Compound; Case; Functional; Remark; ω_max(Γ) [cm-1]; experimental value
wurtzite BP; at 1.5 GPa; GFN1-xTB (tight binding); without LO-TO splitting; 796; BP (zinc blende, F-43m) at ambient pressure: highest zone-centre phonon = 794 cm⁻¹ (300 K, Raman scattering)